According to DFT (PBE), InGaAsSb [R3m] (+2% biaxial strain parallel to (0001)) has a density of states within about 0.2 eV of the Fermi level of 0.114 states/eV per atom, an energy relative to the unstrained cell of 6.281 meV/atom and a mean in-plane stress, positive in tension of 1.603 GPa.

At the DFT (LDA) level, Ag3Cu2Cl5 [C2/m] (-2% biaxial strain parallel to (010)) shows a computed smallest direct gap of 0.620 eV.

According to DFT (PBEsol), cubic spinel manganese(II,III) oxide has a volume of 10.5 Å³/atom. When Mn3O4 (I41/amd) is measured, the volume is 11.16 Å³/atom (diffraction).

At the DFT (PBE) level, Na2Al2SiAs [P4mm] shows a volume of 21.8 Å³/atom.

At the MACE-MPA-0 (machine-learned potential) level, BiO2 (bismuth dioxide) [P4_2/mnm] (relaxed from the rutile structure) shows a volume of 15.9 Å³/atom. In the lab, BiO2 (P21/m) shows a volume of 23.80 Å³/atom (298 K, diffraction).

At the DFT (PBEsol) level, NaBaZrNbO6 [F-43m] shows a computed smallest direct gap of 2.333 eV.

According to DFT (LDA), As2STe2 [R3m] (remark: doubtful: the gap is so narrow that the bands may be inverted) has a hole mass (harmonic mean over directions) of 0.046 m_e.

At the DFT (PBE) level, Al3P2As [P3m1] shows a transverse speed of sound in a polycrystal of 4.002 km/s and an elastic Debye temperature of 474.6 K.